Crystal  Symmetry  Case  Functional  Remark  Result  lab value
Ca2AgAl7  No. 99  Mg dopant on an Ag site, on 1 of 4 sublattice sites  DFT (PBEsol)  doubtful  substitution energy E_sub 1.1 eV  -
BaSrCu2S2F2  No. 99  neutral vacant F site, 32-atom supercell, referenced to the pure elements  SevenNet-l3i5 (machine-learned potential)  -  E_f 5.5 eV  -
La3Co3Bi  No. 176  (0001) face, 10.6-Å-thick slab  HISS  doubtful: it includes the strain energy of another functional's geometry  surface energy per unit area 1.1 J/m^2  -
Mn2Ag2AsS6  No. 12  (110) face, 5.1-Å-thick slab  HSE06 hybrid DFT  not the ground state  magnetic moment 0.8 μB/atom  -
ZnTiN2  I-42d  neutral Ti vacancy, 40-atom cell  DFT (PBEsol)  -  total spin moment per cell 4 μ_B; highest spin moment of any atom 0.522 μ_B  -
Ca2Mg3Ag  No. 194  -  r2SCAN meta-GGA  -  length of lattice vector a 6.099 Å; lattice parameter c 9.669 Å  -
Mn2Fe  No. 15  -  DFT (PBEsol)  -  cell volume per atom 10 Å³/atom  -
KAl2NbO6  No. 15  (001) face, 5.7-Å-thick slab  HISS+SOC  -  calculated electronic band gap 6.3 eV  -
Mg8ScPt6  R-3  -  r2SCAN meta-GGA  -  density of states within about 0.4 eV of the Fermi energy 0.372 states/eV per atom  -
Ca2Rh2Sb  No. 15  -  optPBE-vdW  -  density of states within about 0.2 eV of the Fermi energy 0.316 states/eV per atom  -
Cd2SnGeAs4  No. 82  (100) face, 12.0-Å-thick slab  r2SCAN meta-GGA  -  ⟨dNN⟩ 2.520 Å; slab thickness d between the centres of the outermost atoms 12.12 Å; closest atom–atom distance 2.429 Å  -
ordered PtS0.5Se0.5  No. 115  neutral vacant Pt site, simulation box of 32 atoms  r2SCAN meta-GGA  -  calculated largest eigenvalue gap in the neighborhood of the Fermi level 0.350 eV; calculated HOMO-LUMO energy gap ΔEHL 0.084 eV  -
magnesium orthogermanate (Mg2GeO4)  No. 164  -  PBEsol0  -  c44 70.42 GPa; highest Gamma-point phonon wavenumber of the calculated cell 827.4 cm^-1; Poisson's ratio (Hill) 0.264; longitudinal acoustic velocity (polycrystalline average) 7.271 km s⁻¹; S-wave velocity of the polycrystalline material 4.120 km s⁻¹; Debye temperature from elastic wave velocities 617.9 K  Mg2GeO4 (olivine structure, Pnma): longitudinal speed of sound 7.31 km/s (polycrystal, bulk density 4.038 g/cm3), transverse speed of sound 4.16 km/s (polycrystal, bulk density 4.038 g/cm3)
MnCo2Al  Fm-3m  -  DFT (PBEsol)  -  density of states within about 0.4 eV of the Fermi energy 0.712 states/eV per atom; near-EF spin polarization 68.18 %; highest spin moment of any atom 2.602 μ_B  -
magnesium peroxide (MgO2)  No. 205  Ti dopant on a Mg site, on 1 of 16 sublattice sites  r2SCAN+rVV10  -  calculated largest eigenvalue gap in the neighborhood of the Fermi level 2.482 eV; calculated HOMO-LUMO energy gap ΔEHL 0.990 eV  MgO2 (Pa-3): optical gap 4.41 eV (nanostructure, UV-Vis absorption)
L10 VRh  -  Co dopant on a vanadium site, on 1 of 16 sublattice sites  DFT (PBEsol)  -  density of states within about 0.4 eV of the Fermi energy 1.046 states/eV per atom; near-EF spin polarization 1.14 %; highest spin moment of any atom 0.500 μ_B  -